| Crystal | Space group | Case | Functional | Remark | Result | measured |
|---|---|---|---|---|---|---|
| SnGe11 | Pm | P dopant on a Ge site (site 1 of 11), on 1 of 44 sublattice sites | HSE12s | doubtful | DOS within ~0.4 eV of EF 0.107 states/eV per atom | - |
| FeCo3Pd2 | P3m1 | (11-20) surface, 7.8 Å film | PBEsol | - | mean distance to the closest neighbouring atom 2.412 Å; distance between the top and bottom atomic planes of the slab 6.862 Å; min. internuclear distance 2.299 Å | - |
| Ga2AlP2As | Pmm2 | - | evGW0@PBEsol | - | calculated widest band gap in the vicinity of the Fermi level 1.739 eV; calculated occupied-unoccupied gap 1.739 eV | - |
| C54 titanium digermanide(001) surface | - | film thickness 8.7 Å | PBEsol | - | mean distance to the closest neighbouring atom 2.613 Å; distance between the top and bottom atomic planes of the slab 6.774 Å; min. internuclear distance 2.560 Å | - |
| Nb2Se3 | P3m1 | - | r2SCAN+D3(BJ) | - | mean atomic volume 20 Å3/atom | Nb2Se3 (P21/m): volume 20.02 Å³/atom (diffraction) |
| Zr5InPb3 | P63/mcm | Zn dopant on an In site, on 1 of 4 sublattice sites | PET-MAD-S 1.6 (machine-learned potential) | - | substitution energy E_sub -0.2 eV | - |
| Ba2Bi | I4/mmm | - | r2SCAN | - | E_f -1.0 eV atom⁻¹ | - |
| TaTiRu6 | Pmm2 | - | PBEsol | - | E_f -0.2 eV atom⁻¹ | - |
| iron dititanate | P-1 | N dopant on an O site (next to 2 Fe and 2 Ti), on 1 of 20 sublattice sites | PBEsol | doubtful: it relaxed to a cell whose proportions differ from the given one's by over 8% | net μ_spin per cell 0.051 Bohr magnetons; largest local spin magnetic moment μ_spin 3.454 Bohr magnetons | - |
| GaBNP | P3m1 | neutral Ga interstitial, 36-atom cell, from the pure elements | SCAN+rVV10 | - | defect formation enthalpy ΔHf 7.6 eV | - |
| YSc2Ni3 | - | (110)-oriented film, ~9 Å thick | PBEsol | - | workfunction 3.4 eV | - |
| Rb2PdO2 | Immm | - | LDA | doubtful: it includes the strain energy of another functional's geometry | E_f -1.3 eV atom⁻¹ | - |
| Ti3Co2Cu(110) surface | P4/mmm | film thickness 4.2 Å | r2SCAN | - | total magnetic moment per atom 0.1 Bohr magnetons per atom | - |
| alpha-TeO2 | P41212 | - | MS0 | - | calculated widest band gap in the vicinity of the Fermi level 3.216 eV; calculated occupied-unoccupied gap 3.216 eV | optical gap 3.75 eV (α) |
| Cs2TlCl5(100) surface | I4mm | film thickness 11.6 Å | HISS+SOC | - | calculated direct band gap 4.102 eV | - |
| AgAlSTe | Cc | - | PET-OMat-S (machine-learned potential) | - | Debye temperature (elastic) 225.2 K | - |
| Ta3W2Mo(110) surface | P4/mmm | film thickness 6.8 Å | r2SCAN | - | DOS within ~0.2 eV of EF 0.928 states/eV per atom | - |
| Ru5Rh(100) surface | C2/m | film thickness 12.3 Å | MGGAC | - | workfunction 5.1 eV | - |
| Cu3PS4 | Pmn21 | Cr substituting for Cu (site 1 of 2), 16.7% Cr | PBEsol | - | net μ_spin per cell 4.992 Bohr magnetons; largest local spin magnetic moment μ_spin 3.555 Bohr magnetons | - |
| rock-salt CrN | Fm-3m | - | LDA | not the ground state | DOS within ~0.4 eV of EF 1.127 states/eV per atom; near-EF spin polarization 31.88 %; largest local spin magnetic moment μ_spin 1.334 Bohr magnetons | ordered moment 2.4 μB (for Cr, in the orthorhombic phase below the Néel point, by neutron diffraction) |
| Zr3RhNi2Ga3 | P-62m | - | PBEsol | - | C33 185.0 GPa; C44 87.56 GPa; Poisson's ratio (Voigt–Reuss–Hill average) 0.316; polycrystalline longitudinal elastic wave velocity vl 5.499 km s⁻¹; aggregate shear-wave velocity VS 2.850 km s⁻¹; Debye temperature (elastic) 379.0 K | - |
| fcc palladium | - | Re at a substitutional site, Re doping level: 6.25% | HSE06 | - | DOS within ~0.4 eV of EF 0.898 states/eV per atom | - |
| TiFeCoGa(110) surface | F-43m | film thickness 8.1 Å | PBEsol | - | E_surf 2.6 J/m2 | - |
| Ba5Ga5Sn | P-6m2 | Pb dopant on a Ga site (3-fold site), on 1 of 20 sublattice sites | rev-vdW-DF2 | - | DOS within ~0.4 eV of EF 0.415 states/eV per atom | - |